crystal, symmetry, case, theory, remark, result, experiment
Pt2Pd2SiGe3, Pm, -, LDA, -, formation energy from the elements -0.5 eV per atom, -
RuNiSi3, I4mm, -, GGA-PBE, -, ρλ along the c-axis 21.29 10⁻¹⁶ Ω m², -
SrHfO3, P4/mbm, -, LDA, -, direction-averaged hole mass mh (harmonic mean) 1.189 mₑ, -
Hf3CN2, C2/m, "C2/m-ordered, unlike-pair fraction 50%", rSCAN, -, density of states within about 0.4 eV of the Fermi energy 0.243 states/eV per atom, -
ZnV2O6, C2, -, LAK, -, calculated E_gap 3.0 eV, "optical gap = 2.09 eV (from a Tauc plot for an indirect gap, at an unstated temperature, by diffuse reflectance, on a powder)"
AgCuF4, P2_1/c, -, r2SCAN+rVV10, doubtful: the gap is so narrow that the bands may be crossed or inverted, calculated minimum vertical band gap 0.093 eV, -
Sn3GeO8, C2/m, +3% biaxial strain in the (001) plane, CHGNet 0.3.0+D3(BJ) (machine-learned potential), -, volume 12 Å^3/atom, -
NiAs-type NiTe, -, (0001) in-plane biaxial strain of +1%, vdW-DF-cx, -, density of states within about 0.2 eV of the Fermi energy 0.622 states/eV per atom; mean Fermi velocity ⟨vF⟩ 4.846 10⁵ m/s; elastic strain energy 2.152 meV atom⁻¹; direction-averaged in-plane stress σip (positive for tension) 1.895 GPa, -
wurtzite InAs, P63mc, -, GFN1-xTB (tight binding), without LO-TO splitting, highest Γ-point phonon frequency 233 cm-1, "InAs (P63mc): highest zone-centre phonon = 217.2 cm⁻¹ (nanostructure, 78 K, Raman scattering)"
CsSnIBr2, P4/mmm, -2% uniaxial strain along [110], r²SCAN, -, elastic strain energy 1.343 meV atom⁻¹; stress along the uniaxial loading direction (positive for tension) -0.484 GPa, -
PdBr2, -, "sheet, on the lattice of NiBr2", GGA-PBEsol, -, density of states within about 0.2 eV of the Fermi energy 1.631 states/eV per atom, -
tetragonal BaO2, I4/mmm, "ε_[110] = -1.5%, uniaxial", GGA-PBEsol, -, average lateral strain 0.347 %, -
Ta3Pt3Ge2Si, P-6, -, MACE-MPA-0 (machine-learned potential), -, polycrystalline shear modulus in the Voigt-Reuss-Hill approximation 57.56 GPa; polycrystalline Young's modulus (Hill) 159.1 GPa; elastic stiffness coefficient c11 275.4 GPa; elastic stiffness coefficient c12 184.3 GPa; elastic stiffness coefficient c13 207.2 GPa; elastic stiffness coefficient c33 269.2 GPa, -
Co3Ag2Cu, P3m1, +0.8% biaxial strain in the (0001) plane, MACE-MPA-0 (machine-learned potential), -, volume 14 Å^3/atom, -
TaNbS5, Pm, -, GGA-PBE, -, volume 25 Å^3/atom, -
RhNi2Al3, P-3m1, -, GGA-PBE, -, elastic stiffness coefficient c33 319.9 GPa; elastic stiffness coefficient c44 42.79 GPa; isotropically averaged Drude plasma energy 6.143 eV; in-plane Drude plasma frequency 6.052 eV; Drude ħω_p (c-axis component) 6.322 eV; direction-averaged resistivity scaling figure of merit (ρ0λ) 8.159 10⁻¹⁶ Ω m², -